| Crystal | Symmetry | Functional | Remark | Atomic volume [Å³ per atom] | experiment |
|---|---|---|---|---|---|
| monoclinic GeSiSn2 | Cm | DFT-PBEsol | - | 21.9 | - |
| cubic Cd3HgTe4 | P-43m | Stillinger-Weber (force field) | - | 33.9 | - |
| rock-salt nickel oxide | - | DFT-PBE | not the ground state | 9.3 | volume = 9.11 Å³/atom (diffraction) |
| monoclinic MgO2Zn | Cm | rigid-ion Morse (force field) | - | 11.8 | - |
| triclinic AsCa8I4P2Sb | P-1 | PET-OMat-S (machine-learned potential) | - | 31.7 | - |
| tetragonal Co8FeS2Se6 | I4/mmm | PET-OMat-S (machine-learned potential) | - | 15.6 | - |
| HfZr7C3N5 | Cm | DFT-PBE | - | 12.5 | - |
| rock-salt TaC | Fm-3m | DFT-r2SCAN | - | 11.1 | volume = 11.04 Å³/atom (diffraction) |
| In2Ga2AsSb3 | Amm2 | DFT-PBEsol | - | 30.0 | - |
| cubic C3GeSn4 | P-43m | DFT-PBE | - | 19.4 | - |
| monoclinic Al4GeO8 | C2/m | DFT-PBE | - | 10.2 | - |
| monoclinic Al3GaIn4S3Se5 | Pm | PET-OMAD-S+D3(BJ) (machine-learned potential) | - | 24.3 | - |
| monoclinic Al4Co3 | C2/m | DFT-PBEsol | - | 13.8 | - |
| triclinic BiSb3SeTe5 | P1 | revPBE+D3(BJ) | - | 30.1 | - |
| cubic GeRb4S4 | P-43m | PET-OMat-S (machine-learned potential) | - | 33.9 | - |
| monoclinic GeO4Si | C2 | SevenNet-l3i5+D3(BJ) (machine-learned potential) | - | 15.3 | - |
| rhombohedral BaMoO8Sr2Ti | R3m | DFT-PBEsol | - | 15.4 | - |
| rhombohedral Cl6PbTi | R3 | DFT (LDA) | - | 24.8 | - |
| cubic Hg4S3Se | P-43m | DFT (LDA) | - | 25.6 | - |
| rhombohedral N2NaTa | R-3m | DFT-PBEsol | - | 11.8 | - |
| α-Ta2C | P-3m1 | DFT-PBEsol | - | 13.6 | volume = 13.77 Å³/atom (293 K, diffraction) |
| tetragonal Al2AsP | P-4m2 | vdW-DF-C09 | - | 22.2 | - |
| MgCdZn2O4 | Cm | DFT-PBEsol | - | 12.9 | - |
| cubic Al4NiO8Pd | F-43m | PET-OMat-S (machine-learned potential) | - | 10.3 | - |